- YRu4B4 (P42/n): GGA-PBE cell volume per atom 12 Å³ per atom [experiment: YRu4B4 (I41/acd): volume = 11.56 Å³/atom (diffraction)]
- hexagonal CsIrSe2 (P6_3/mmc, hexagonal): GGA-PBE density 7.62 g/cc, energy of cohesion 3.89 eV per atom
- NaMnFeO4 (Cmc21): r2SCAN+U largest site-resolved magnetic moment 3.79 μB, saturation magnetization 0.00 T, ferromagnetic stabilization energy relative to the lowest competing magnetic order -40 meV per magnetic atom
- monoclinic Cu2Be3Se4 (C2, monoclinic): r²SCAN density 5.02 g/cc, energy of cohesion 3.82 eV per atom
- TiVCSe (P-3m1): GGA-PBE elastic shear modulus 104 GPa, Young's modulus 258 GPa
- trigonal Cs2TeBr6 (P-3m1, trigonal): DD-RSH-CAM with spin-orbit coupling calculated DD-RSH-CAM Eg(min. direct) − Eg(fundamental) 0.34 eV
- cubic CsLiWO4 (F-43m, cubic): r2SCAN+rVV10 total magnetic moment per atom 0.0 μB/atom
- tetragonal NaInS2 (I4_1/amd, tetragonal): r2SCAN+rVV10 (remark: the crystal is unstable) reaction energy for loss of solid sulfur 1.48 eV per S atom
- monoclinic EuAu2InO4 (P2/m, monoclinic): r²SCAN cell volume per atom 16 Å³ per atom
- AgSi2P3 (Cc): r²SCAN heat of formation -0.1 eV per atom
- orthorhombic CeTa3O9 (Pmmm, orthorhombic): r²SCAN cell volume per atom 14 Å³ per atom [experiment: CeTa3O9 (C2/m): volume = 12.00 Å³/atom (diffraction)]
- trigonal AgBiSnSe3 (P3m1, trigonal): HSE calculated Eg 0.5 eV
- perovskite PrTiO3: GGA-PBE (remark: 4f moments left out) total magnetic moment per atom 0.0 μB/atom [experiment: PrTiO3 (phase not stated): saturation moment per atom = 0.1 μB (4.2 K, net moment of non-collinear magnetic structure, magnetization)]
- trigonal BaCa2As2 (P-3m1, trigonal): r²SCAN cell volume per atom 33 Å³ per atom
- tetragonal LiFeF4 (I4_1md, tetragonal): a study of an altermagnet's splitting in HSE06 (with r2SCAN+U's k-mesh correction) average altermagnetic spin splitting (HSE06) 0.064 eV
- LaBiF6 (P-6m2): r²SCAN total magnetic moment per atom 0.0 μB/atom
- trigonal LiOsWO6 (P312, trigonal): r²SCAN calculated Eg 0.3 eV
- rhombohedral ZrVF6 (R-3, rhombohedral): r2SCAN+rVV10 density 3.77 g/cc, ΔE vs. competing phases 25 meV/atom, energy of cohesion 5.70 eV per atom
- hexagonal PdO2 (P6_3mc, hexagonal): HSE calculated Eg 2.5 eV
- NaY2C (P-3m1): r²SCAN elastic shear modulus 17 GPa, Young's modulus 43 GPa
- monoclinic CsRuSe2 (C2/c, monoclinic): r²SCAN largest site-resolved magnetic moment 1.15 μB, saturation magnetization 0.00 T, ferromagnetic stabilization energy relative to the lowest competing magnetic order -52 meV per magnetic atom
- tetragonal La12Mg3Ni2 (I4/mmm, tetragonal): r²SCAN heat of formation -0.1 eV per atom
- rhombohedral Be3B12C2 (R3m, rhombohedral): r²SCAN heat of formation 0.0 eV per atom
- orthorhombic Rb2Be2PtSe4 (Cmc2_1, orthorhombic), treated as non-magnetic: r2SCAN+rVV10 density 5.39 g/cc, energy of cohesion 3.92 eV per atom